Computed values

rev-vdW-DF2 predicts that AlCuTi(11-20) surface [P3m1, no. 156] (d<sub>slab</sub> = 4.2 Å) has a workfunction of 4.25 eV.
PBE predicts that AuCuHf<sub>4</sub>(100) surface [C2/m, no. 12] (d<sub>slab</sub> = 17.2 Å) has a density of states N(E) averaged over approximately E<sub>F</sub> ± 0.2 eV of 1.204 states/eV per atom.
PET-OMAD-S (machine-learned potential) gives a neutral tellurium vacancy (VTe) (site 3 of 4) in ordered GeS<sub>0.2</sub>Te<sub>0.8</sub> [Cm, no. 8] (30-atom simulation cell, with respect to the elemental phases) a formation energy of 2.21 eV.
PBE+D3 predicts that CaMg<sub>2</sub>Sb<sub>2</sub>(10-11) surface [P-3m1, no. 164] (d<sub>slab</sub> = 17.7 Å) (remark: doubtful: it includes the strain energy of another functional's geometry) has an E<sub>surf</sub> of 0.92 J/m2.
PBE gives tetragonal perovskite strontium hafnium oxide(100) surface (d<sub>slab</sub> = 5.8 Å) a mean nearest-neighbour (NN) spacing of 2.101 Å, a distance between the top and bottom atomic planes of the slab of 4.755 Å and a minimum interatomic distance of 1.935 Å.
rev-vdW-DF2 predicts that neutral antisite tantalum on the tungsten sublattice (TaW) in TaTe<sub>4</sub>W [P-6m2, no. 187] (24-site supercell) (remark: doubtful) has a density of states N(E) averaged over approximately E<sub>F</sub> ± 0.4 eV of 0.596 states/eV per atom.
rev-vdW-DF2 gives a bismuth-for-tellurium substitution (BiTe) (site 1 of 3) in MoSeTe<sub>3</sub>W [P3m1, no. 156] (1 out of 12) (remark: doubtful) a substitution energy E<sub>sub</sub> of 1.42 eV.
PBE+D3(BJ) gives AlAs<sub>2</sub>Ga<sub>2</sub>Sb [Pmn2<sub>1</sub>, no. 31] a calculated maximum gap around the Fermi energy of 0.692 eV and a calculated occupied-unoccupied gap of 0.692 eV.
PBE gives the (110) surface of Mg4Ag5Cd [P4/mmm] (7.1 Å film) a mean nearest-neighbour (NN) spacing of 2.850 Å, a distance between the top and bottom atomic planes of the slab of 5.349 Å and a minimum interatomic distance of 2.814 Å.
PBE gives Cu<sub>2</sub>ScY [P4/mmm, no. 123] a density of states N(E) averaged over approximately E<sub>F</sub> ± 0.4 eV of 0.789 states/eV per atom, a modulus of rigidity (Hill average) of 35.34 GPa, a VRH Young's modulus of 92.02 GPa and a formation energy referenced to the Pm-3m phases of YCu and ScCu of 29.87 meV per atom.
PBEsol gives wurtzite zinc(II) selenide(10-10) surface (d<sub>slab</sub> = 3.4 Å) a mean nearest-neighbour (NN) spacing of 2.369 Å, a distance between the top and bottom atomic planes of the slab of 1.676 Å and a minimum interatomic distance of 2.369 Å.
LDA gives ordered Sn<sub>0.5</sub>Si<sub>0.5</sub>O<sub>2</sub>(010) surface [Cmmm, no. 65] (d<sub>slab</sub> = 6.4 Å) an E<sub>surf</sub> of 1.33 J/m2.
PBE gives a (11-20) surface slab of Al<sub>2</sub>CaSi<sub>2</sub> (thickness t ≈ 8 Å) an electron affinity (EA) of 3.48 eV.
r2SCAN predicts that a (100) surface slab of IrO<sub>4</sub>Ti (t<sub>film</sub> ≈ 10 Å, surface ∥ parent {110}_tet, Se replacing the outermost O) has a workfunction of 6.06 eV.
LDA predicts that Ni<sub>2</sub>B (dinickel boride) [I4/mcm, no. 140] has a density of states N(E) averaged over approximately E<sub>F</sub> ± 0.4 eV of 0.623 states/eV per atom.
LDA predicts that a 2D slab of 1T-tantalum(IV) sulfide (number of layers: 1) has a workfunction of 5.19 eV. In experiments on TaS2 (P-3m1), the work function is 5.2 eV.